Calculated properties

Li3N [P6/mmm], +0.5% biaxial strain in the (0001) plane by DFT (PBEsol) (remark: doubtful) => static relative permittivity 11.2 [experimental value: unstrained Li3N (P6/mmm): static permittivity = 6 (along c, infrared reflectivity)]